Formula  Symmetry  Case  Functional  Result  observed
cubic Yb2CdPb  Fm-3m  -  r²SCAN  formation energy -0.58 eV per atom  -
Pb3(AsO4)2  R-3m  -  HSE  calculated band gap 4.27 eV  -
defect chalcopyrite CdGa2Te4  I-4  start: r²SCAN  GW (G0W0@r2SCAN)  calculated band gap 2.28 eV  -
NaScSi2O6 pyroxene  -  -  r²SCAN  calculated band gap 5.64 eV  -
monoclinic CuP2  P2_1/c  -  HSE  calculated band gap 1.55 eV  band gap 1.51 eV (optical absorption edge at room temperature)
monoclinic Li6NICl2  C2/m  -  HSE  calculated least direct gap 3.79 eV; density 2.26 g/cm³; energy above competing phases 24 meV/atom  -
orthorhombic SrLaCuCoO5  Pmm2  -  r²SCAN  net magnetic moment 0.00 μB per atom  -
monoclinic CeTaO4  P2/c  -  GGA-PBE  density 7.77 g/cm³; energy above competing phases -40 meV/atom; cohesive energy 7.32 eV/atom  -
monoclinic RbCuF3  C2/c  -  r²SCAN  formation energy -2.32 eV per atom  -
Mn2FeSn2  C2/m  -  r²SCAN  net magnetic moment 1.91 μB per atom  -
monoclinic Bi2Ge3Te6  Cm  -  r2SCAN+D4  density 6.68 g/cm³; energy above competing phases 70 meV/atom  Bi2Ge3Te6 (hexagonal, R-3m): density 7.15 g/cm³
trigonal KH3PO4Cl  P3  -  r2SCAN+rVV10  density 2.29 g/cm³; energy above competing phases 25 meV/atom; cohesive energy 4.16 eV/atom  -